Calculations on perovskite potassium magnesium trifluoride with PBE0 yield an aggregate shear modulus of 47.6 GPa, an orientation-averaged Young's modulus of 117 GPa, an isotropic transverse contraction ratio of 0.232, a C11 of 136 GPa, a C12 of 41.7 GPa and a C13 of 41.7 GPa. As measured, it has a shear modulus of 48.8 GPa, a Poisson's ratio of 0.233 (perovskite, single crystal, 293 K, Hill average of single-crystal constants, ultrasonic pulse), a C11 of 138 GPa and a C12 of 44.1 GPa (298 K, ultrasonic pulse superposition).